Calculated properties

Crystal	Symmetry	Case	Theory	Remark	Result	lab value
hexagonal NbWS$_{4}$	#187	vanadium replacing niobium, 1 in 4	PBE+D3(BJ)	-	lattice constant a 3.206 Å; lattice constant c 11.96 Å; mean distance from the doped site to its 6 nearest neighbours 2.378 Å; change in volume per atom -1.306 %	-
Hf3ZrC2N2	I4/mmm	O substituting for N, 1 in 8	r²SCAN	-	lattice constant a 4.595 Å; lattice constant c 9.174 Å; mean distance from the doped site to its 6 nearest neighbours 2.365 Å; change in volume per atom 0.065 %	-
tetragonal Ta$_{3}$Al$_{5}$	#123	-	r²SCAN	-	lattice constant a 3.957 Å; lattice constant c 8.245 Å	-
BP	P3m1	C substituting for P (site 1 of 2), 1 in 18	rev-vdW-DF2	-	lattice constant a 3.183 Å; lattice constant c 7.065 Å; mean distance from the doped site to its 3 nearest neighbours 1.572 Å; change in volume per atom -2.748 %	-
monoclinic TlBiF$_{4}$	#4	-	PBE	-	lattice constant a 5.776 Å; lattice constant b 5.777 Å; lattice constant c 8.133 Å	-
tetragonal MgZn$_{2}$O$_{3}$	#119	-	PBEsol	-	lattice constant a 3.242 Å; lattice constant c 13.53 Å	-
calcite-type AlBO$_{3}$	-	Ge$_{B}$, 1 in 8	PBE	-	lattice constant a 4.569 Å; lattice constant c 14.01 Å; mean distance from the doped site to its 3 nearest neighbours 1.799 Å; change in volume per atom 3.595 %	-
orthorhombic YHf$_{2}$Zr	#25	W$_{Hf}$ (next to 6 Hf, 2 Y and 4 Zr), 25% W	r²SCAN	-	lattice constant a 3.138 Å; lattice constant b 5.155 Å; lattice constant c 5.839 Å; mean distance from the doped site to its 12 nearest neighbours 3.188 Å; change in volume per atom -4.196 %	-
LuSi2NbO8	I-4m2	-	PBEsol	-	lattice constant a 6.592 Å; lattice constant c 5.926 Å; density 5.829 g/cm³; mean distance to the nearest neighbour 1.714 Å; mean distance from Nb to its 8 nearest neighbours 2.121 Å	-
Nb$_{2}$C	-	(10$\bar{1}$0)-oriented film, about 8 Å thick	PBE	-	lattice constant a 3.132 Å; lattice constant b 4.980 Å; mean distance to the nearest neighbour 2.150 Å; height between the outermost atoms 6.739 Å	-
tetragonal NaSn$_{5}$	#113	Cd$_{Sn}$ (5-fold site), 5% Cd	PBEsol	-	lattice constant a 6.229 Å; lattice constant c 9.026 Å; mean distance from the doped site to its 5 nearest neighbours 2.850 Å; change in volume per atom 0.785 %	-
orthorhombic Ga$_{2}$AlAs$_{2}$Sb	#44	-	PBE	-	lattice constant a 4.183 Å; lattice constant b 4.190 Å; lattice constant c 17.70 Å; density 4.690 g/cm³; mean distance to the nearest neighbour 2.538 Å; shortest distance between two atoms 2.510 Å	-
orthorhombic Si$_{2}$GeSn	#25	-	PBEsol	-	lattice constant a 4.053 Å; lattice constant b 4.079 Å; lattice constant c 5.795 Å; density 4.291 g/cm³; mean distance to the nearest neighbour 2.450 Å; mean distance from Si to its 4 nearest neighbours 2.450 Å	-
Ta3NbN4	Pmm2	-	PBE	-	lattice constant a 2.953 Å; lattice constant b 5.789 Å; lattice constant c 5.115 Å	-
rhombohedral CdZn$_{4}$Se$_{3}$Te$_{2}$	#160	-	PBEsol	-	lattice constant a 4.156 Å; lattice constant c 51.45 Å; density 5.605 g/cm³; mean distance to the nearest neighbour 2.509 Å; shortest distance between two atoms 2.433 Å	-
orthorhombic TaNbAsP	#44	-	PBEsol	-	lattice constant a 3.345 Å; lattice constant b 3.405 Å; lattice constant c 11.44 Å	-
tetragonal Zr$_{3}$Ag	#123	Cd$_{Ag}$, under -1% of biaxial strain in the (001) plane, 1 in 8	PBEsol	-	lattice constant a 4.301 Å; lattice constant c 4.416 Å; mean distance from the doped site to its 12 nearest neighbours 3.084 Å; change in volume per atom 0.330 %	-
hexagonal La$_{2}$Ni$_{2}$I	#187	-	PBEsol	-	lattice constant a 4.061 Å; lattice constant c 8.695 Å; density 6.981 g/cm³; mean distance to the nearest neighbour 2.816 Å; shortest distance between two atoms 2.345 Å	a = 4.139, c = 8.814 Å (296 K, X-ray diffraction)
orthorhombic NiCu$_{2}$	#71	-	PBEsol	-	lattice constant a 2.492 Å; lattice constant b 3.540 Å; lattice constant c 7.497 Å; density 9.327 g/cm³; mean distance to the nearest neighbour 2.485 Å; shortest distance between two atoms 2.481 Å	-
monoclinic CdMnTi$_{2}$O$_{6}$	#7	-	PBEsol	not the ground state	lattice constant a 5.192 Å; lattice constant b 5.354 Å; lattice constant c 9.184 Å	-
B2 ScAg	-	Ti$_{Sc}$, 1 in 16	r²SCAN	-	lattice constant a 3.409 Å; mean distance from the doped site to its 8 nearest neighbours 2.869 Å; change in volume per atom -0.832 %	-
Ga4Te2SeS	-	sheet	PBEsol	-	lattice constant a 3.873 Å; lattice constant b 6.667 Å; mean distance to the nearest neighbour 2.468 Å; height between the outermost atoms 5.112 Å; mean distance from Ga to its 4 nearest neighbours 2.514 Å	-
GaSbTe$_{3}$	-	2D form	PBEsol	-	lattice constant a 4.086 Å; mean distance to the nearest neighbour 2.868 Å; height between the outermost atoms 6.976 Å; mean distance from Ga to its 6 nearest neighbours 2.860 Å	-
TiNiSi2	P4/mmm	Nb substituting for Ti, 1 in 8	PBEsol	-	lattice constant a 3.784 Å; lattice constant c 3.499 Å; mean distance from the doped site to its 12 nearest neighbours 2.650 Å; change in volume per atom 0.718 %	-